Calculated properties

Si3As2S3 (P1, triclinic) was studied in r²SCAN+rVV10, where its average volume per atom equals 24 Å³/atom.
AgMnSbO4F2 (P2_1/c, monoclinic) was studied in r²SCAN+U+rVV10, where its average volume per atom equals 11 Å³/atom.
When RuTe2 (Pa-3) is measured, the volume is 21.75 Å³/atom (diffraction). Within r2SCAN meta-GGA, RuTe2 (Pa-3) is found to have an average volume per atom of 22 Å³/atom.
La2CuSiN4 (P-1, triclinic) was studied in r2SCAN meta-GGA, where its average volume per atom equals 15 Å³/atom.
Within r²SCAN+rVV10, FeCoRhSbAs4 (Cmc2_1, orthorhombic) is found to have an average volume per atom of 17 Å³/atom.
Within r²SCAN+rVV10, Au3IrOF4 (P-1, triclinic) is found to have an average volume per atom of 15 Å³/atom.
Within r2SCAN meta-GGA, Hf3B (P-3m1, trigonal) is found to have an average volume per atom of 18 Å³/atom.
La12Cu5AlSi3Se12S16 (P1, triclinic) was studied in rev-vdW-DF2, where its average volume per atom equals 23 Å³/atom.
Ag2GaO(BO3) (P-3, trigonal) was studied in r2SCAN meta-GGA, where its average volume per atom equals 12 Å³/atom.
Within r2SCAN meta-GGA, BaLaSn2N3 (C2/m) is found to have an average volume per atom of 22 Å³/atom.
Within r2SCAN meta-GGA, TbZrVO6 (P21/c) is found to have an average volume per atom of 12 Å³/atom.
When VO (Fm-3m) is measured, the volume is 8.57 Å³/atom (diffraction). Within HSE06 hybrid DFT, VO (R-3m, rhombohedral) is found to have an average volume per atom of 11 Å³/atom.